First-principles data

With GGA-PBEsol, we obtain for the (110) surface of MgFe4Rh5 [P4/mmm] (4.2 Å film) a mean nearest-neighbour distance of 2.485 angstrom, a slab thickness between the outermost nuclei of 2.441 angstrom and a shortest interatomic contact of 2.424 angstrom.
As measured, CdS (P63mc) has a band gap of 2.42 eV. Calculations on cadmium sulfide [P4$_2$/mnm] with r²SCAN+SOC yield a calculated E$_g$^dir of 1.714 eV.